First-principles data

Task: estimate the GGA-PBE result for Li2Na2Se3O (P3m1).
Answer: energy of formation -0.82 eV/atom

Task: estimate the r²SCAN result for Mn4BiY3O14 (R-3m).
Answer: largest spin moment on one atom 2.980 μB

In experiments on PbO (phase not stated), the formation enthalpy is -217.32 kJ/mol (298.15 K).
Task: estimate the GGA-PBEsol result for lead(II) oxide (P63/mmc).
Answer: energy of formation -0.95 eV/atom

Experiment gives unstrained PtSrAs (P63/mmc) a = 4.245, c = 8.951 Å (single crystal, 298 K, single-crystal X-ray diffraction).
Task: estimate the GGA-PBE result for PtSrAs (P63/mmc) (-3.6% [1-100] uniaxial strain).
Answer: lattice constant a 4.202 Å, lattice constant c 9.172 Å, density 8.247 g/cm³, mean distance to the nearest neighbour 2.724 Å, shortest distance from As to its first shell of neighbours 2.442 Å and longest distance from As to its first shell of neighbours 2.470 Å

Q: What does GGA-PBEsol give for MgZnTe2 (P3m1)?
A: The density is 4.678 g/cm³, the mean distance to the nearest neighbour is 2.680 Å, the lattice constant a is 4.399 Å, the lattice constant c is 21.92 Å and the mean distance from the Zn site to its 4 nearest neighbours is 2.664 Å.

Task: estimate the TPSS result for Ni2Pd (P-3m1).
Answer: net moment 0.56 μB/atom

Experimentally, PbZrO3 (Amm2) has a volume of 14.36 Å³/atom (diffraction).
Q: What does GGA-PBE give for lead zirconate (Amm2)?
A: The volume is 15.1 Å³/atom.

Task: estimate the SevenNet-l3i5 (machine-learned potential) result for CuAgIn2Cl8 (P-4) (remark: doubtful: it relaxed to a cell whose proportions differ from the given one's by over 8%; without LO-TO splitting).
Answer: top optical phonon 297 cm-1

Q: What does GGA-PBEsol give for MoSi3C4 (P3m1)?
A: The lattice constant a is 3.088 Å, the lattice constant c is 10.59 Å, the density is 4.335 g/cm³, the mean distance to the nearest neighbour is 1.902 Å, the shortest distance from Si to its first shell of neighbours is 1.881 Å and the longest distance from Si to its first shell of neighbours is 1.920 Å.

Task: estimate the GGA-PBE result for a 2D sheet of MoSeTe (remark: doubtful).
Answer: electron affinity 4.23 eV

Task: estimate the CHGNet 0.3.0 (machine-learned potential) result for aluminum niobate (P-4m2).
Answer: volume 10.3 Å³/atom

Task: estimate the GGA-PBEsol result for CoNiSi4 (P4/mmm) (+3% biaxial strain in the (001) plane, other dimensions held).
Answer: mean distance to the nearest neighbour 2.348 Å, shortest distance from Ni to its first shell of neighbours 2.368 Å and longest distance from Ni to its first shell of neighbours 2.368 Å

Q: What does GGA-PBEsol give for Ga3Zr (Pm-3m) (remark: doubtful)?
A: The density of states within about 0.2 eV of the Fermi level is 0.479 states/eV per atom and the mean Fermi velocity is 7.052 10⁵ m/s.

Q: What does r2SCAN+D3(BJ) give for AlGaInAs3 (P3m1)?
A: The elastic constant C33 is 153.0 GPa, the elastic constant C44 is 30.45 GPa, the Poisson's ratio (Hill average) is 0.272, the Vickers hardness (empirical estimate) is 5.741 GPa, the longitudinal speed of sound in a polycrystal is 4.947 km/s and the transverse speed of sound in a polycrystal is 2.769 km/s.

Task: estimate the MACE-MPA-0 (machine-learned potential) result for GaIn3As3Sb (Amm2).
Answer: lowest optical phonon at the zone centre (negative if imaginary) 37.55 cm⁻¹

Task: estimate the GGA-PBEsol result for Mn2SeTe (R3m) (spins alternating (0001) planes).
Answer: net moment 0.00 μB/atom

Task: estimate the PBE0@PBE result for Mo3WS4Se4 (P3m1) (biaxially strained by +2% in the (0001) plane).
Answer: calculated smallest direct gap 1.828 eV

Q: What does GGA-PBE give for Sc2Ge2Te5 (P-3m1) (remark: doubtful: it includes the strain energy of another functional's geometry)?
A: The energy of formation is -0.67 eV/atom.

Task: estimate the DFT-LDA result for Ga4Cr (C2/m) ((001)-plane biaxial strain: +2%, cell clamped out of plane).
Answer: net moment 0.00 μB/atom

Q: What does r²SCAN give for a 2D sheet of platinum disulfide?
A: The lowest optical phonon at the zone centre (negative if imaginary) is 299.4 cm⁻¹.

Q: What does r2SCAN+D3(BJ) give for CdZn2SSe2 (P3m1)?
A: The calculated smallest direct gap is 1.681 eV.

Q: What does GGA-PBEsol give for a 2D sheet of platinum diselenide (remark: without LO-TO splitting)?
A: The top optical phonon is 231 cm-1.

Task: estimate the EAM (force field) result for tungsten (P63/mmc) (remark: doubtful: it relaxed to a cell whose proportions differ from the given one's by over 8%).
Answer: lowest optical phonon at the zone centre (negative if imaginary) 83.01 cm⁻¹

Task: estimate the SCAN result for NiCo2Fe3 (P4/mmm).
Answer: density of states within about 0.2 eV of the Fermi level 0.850 states/eV per atom, spin polarisation near the Fermi level -66.67 % and largest spin moment on one atom 3.043 μB

Task: estimate the r²SCAN result for Hg3SSe2 (P-3m1) (constrained to the Cd3SSe2 lattice) (remark: doubtful).
Answer: density of states within about 0.2 eV of the Fermi level 0.416 states/eV per atom

Task: estimate the r²SCAN result for Li6SbBi (R-3m) (remark: doubtful).
Answer: mean distance to the nearest neighbour 2.834 Å and shortest distance from Li to its first shell of neighbours 2.823 Å

Task: estimate the GGA-PBEsol result for Hf3VC2N2 (P3m1).
Answer: density of states within about 0.2 eV of the Fermi level 0.725 states/eV per atom

Task: estimate the HSE result for a sheet of SnGeSe2 (+2% uniaxial strain along a shortest lattice vector).
Answer: calculated band gap 1.62 eV

Task: estimate the r2SCAN+SOC result for copper antimony diselenide (R-3m).
Answer: volume 21.4 Å³/atom

Task: estimate the GGA-PBEsol result for YScSi2O7 (C2) (+1.2% biaxial strain in the (001) plane).
Answer: static permittivity 10.5

Q: What does r²SCAN give for Al2GaInN4 (P-6m2) (at 6 GPa)?
A: The hole mass (harmonic mean over directions) is 0.597 m_e.

Q: What does GGA-PBE give for GaInSeTe (Ima2) (biaxially strained by +1.5% in the (001) plane)?
A: The calculated band gap is 0.00 eV.